According to PBEsol, Sr2RuSnO6 (space group I4/m) has an electronic density of states near the Fermi level (within about 0.2 eV) of 0.494 states/eV per atom, a spin polarisation near the Fermi level of -99.56 % and a maximum spin magnetic moment on a single atom of 1.376 μ_B.
According to PBE, PtNi7Ge7Si (space group Cm) (under biaxial strain of -1.6% in the (001) plane) has an electronic density of states near the Fermi level (within about 0.4 eV) of 0.294 states/eV per atom.
According to PBE+D3(BJ), Mo2SSe2Te (space group P3m1) (under biaxial strain of +0.8% in the (0001) plane) has a (0001) out-of-plane strain of -0.316 %.
According to PBEsol, Sn3S2Se (space group Immm) (-3% biaxial strain in (100), no Poisson relaxation) has an average nearest-neighbor distance ⟨dNN⟩ of 2.821 Å, a minimum first-shell distance around S of 2.822 Å and a maximum first-shell S–neighbour separation r_max of 2.835 Å.
According to PET-OMat-S+D3(BJ) (machine-learned potential), Sn3S2Se4 (space group C2/m) (C2/m-ordered, unlike-pair fraction 44%) has a ΔEf of -0.43 eV atom⁻¹.
At the PBE level, ordered Ga0.75Al0.25As (space group R3m) shows a harmonic mean of the directional hole effective masses of 0.076 m_0.
At the PBE+D3(BJ) level, Re2SSe2Te (space group P3m1) shows a ΔEf of -0.10 eV atom⁻¹.
According to PBE, BaSrTi2O6 (space group Fm-3m) (sheared by +3% between the [110] and [001] axes) has a harmonic mean of the directional hole effective masses of 1.213 m_0, a total energy per atom referenced to zero strain of 4.106 meV atom⁻¹ and a shearing stress of 3.462 GPa.
At the MACE-MPA-0 (machine-learned potential) level, Mn2SeTe (space group P3m1) (remark: not the ground state) shows a volume per atom of 29.6 A^3/atom.
At the PET-OMat-S (machine-learned potential) level, Pd5IrGeSi2 (space group Amm2) (remark: without LO-TO splitting) shows a highest optical phonon frequency at Γ of 390 1/cm.
At the HSE06@PBE level, an ultrathin sheet of GeBr2 shows a theoretical minimum vertical band gap of 3.682 eV.
According to PBEsol, Sn2HgSeTe2 (space group P3m1) has an electronic density of states near the Fermi level (within about 0.2 eV) of 0.426 states/eV per atom.
At the PET-OMAD-S (machine-learned potential) level, ordered Ge0.125Si0.875C (space group R3m) (remark: without LO-TO splitting) shows a highest optical phonon frequency at Γ of 889 1/cm.
At the GLLB-SC level, SnSiO4 (space group Cmmm) (+1% biaxial strain in the (001) plane, other dimensions held) shows a theoretical minimum vertical band gap of 4.199 eV.
Measurements on CoAl (Pm-3m) find a Young's modulus of 300 GPa. According to PET-OMat-S (machine-learned potential), CsCl-type CoAl has a Voigt–Reuss–Hill shear modulus of 101.8 GPa, a Hill Young's modulus EH of 256.1 GPa, an elastic tensor component C11 of 260.3 GPa, an elastic tensor component C12 of 134.0 GPa and an elastic tensor component C44 of 140.2 GPa.
According to PBEsol, orthorhombic ZnSiN2 (space group Pna21) (under 20 GPa pressure) (remark: doubtful) has a harmonic mean of the directional hole effective masses of 1.099 m_0.
In experiments on unstrained ZrO2 (tetragonal, P42/nmc), the band gap is 5.8 eV. At the GW (G0W0 from PBEsol) level, t-ZrO2 (+3% biaxial strain in (001), no Poisson relaxation) shows a theoretical energy gap of 5.02 eV.
At the PBEsol level, Sc3InAlN5 (space group R3m) (under biaxial strain of +3% in the (0001) plane) shows a lattice constant a of 3.233 Å, a lattice parameter c of 37.81 Å, a crystallographic density Dx of 5.046 g cm⁻³, an average nearest-neighbor distance ⟨dNN⟩ of 2.231 Å, a minimum first-shell distance around N of 2.156 Å and a maximum first-shell N–neighbour separation r_max of 2.346 Å.
According to r²SCAN+rVV10, TiSSe (space group P-3m1) has an electronic density of states near the Fermi level (within about 0.2 eV) of 0.216 states/eV per atom.
According to PBE, ordered Mg0.5Zn0.5O (space group P-4m2) (+2.4% biaxial strain in (100), no Poisson relaxation) has a min. optical phonon freq. at Γ (imag. as negative) of 180.9 1/cm.
At the PET-OMat-S (machine-learned potential) level, Hf2Si4CGe5 (space group P3m1) shows a volume per atom of 18.8 A^3/atom.
At the PBE level, SnTi2O6 (space group C2) shows a volume per atom of 19.8 A^3/atom.
According to LDA, ordered In0.5Ga0.5S (space group P-3m1) has an electron effective mass m* of 0.15 m_0.
At the PBEsol level, WAsO4 (space group I41/a) shows a volume per atom of 11.1 A^3/atom.
According to PBEsol, Si4C3Ge (space group Cm) has an electronic density of states near the Fermi level (within about 0.2 eV) of 0.150 states/eV per atom.
According to r²SCAN, cinnabar-phase HgSe has an electronic density of states near the Fermi level (within about 0.4 eV) of 0.338 states/eV per atom.
At the PBE level, IrCoGe2 (space group P21) shows a min. optical phonon freq. at Γ (imag. as negative) of 85.91 1/cm.
As measured, unstrained Ag (P63/mmc) has a volume of 17.81 Å³/atom (diffraction). According to PET-OMAD-S (machine-learned potential), 2H-Ag (under biaxial strain of -2.4% in the (0001) plane) has a volume per atom of 16.1 A^3/atom.
At the PBE level, In6SbAs2P3 (space group P31m) (+1% biaxial strain in the (0001) plane) shows a lattice constant a of 7.582 Å, a lattice parameter c of 7.105 Å, a crystallographic density Dx of 4.946 g cm⁻³, an average nearest-neighbor distance ⟨dNN⟩ of 2.637 Å, a minimum first-shell distance around As of 2.655 Å and a maximum first-shell As–neighbour separation r_max of 2.699 Å.
According to PBE, Pt3CoSi4 (space group Pm) has a ΔEf of -0.66 eV atom⁻¹.
In experiments on unstrained Ca2CuO2Cl2 (I4/mmm), the volume is 15.99 Å³/atom (diffraction). According to PBEsol, Ca2CuO2Cl2 (space group I4/mmm) (under biaxial strain of -2.4% in the (001) plane) has a volume per atom of 15.5 A^3/atom.
According to LDA, O3-NaCoO2 has a volume per atom of 8.9 A^3/atom.